rock salt TbN by rVV10 -> volume 15.4 Å³ per atom [observed: volume 15.01 Å³/atom (diffraction)]
ZnGdCsTe3 in Cmcm by GGA-PBE -> volume 38.2 Å³ per atom [observed: volume 35.98 Å³/atom (153 K, diffraction)]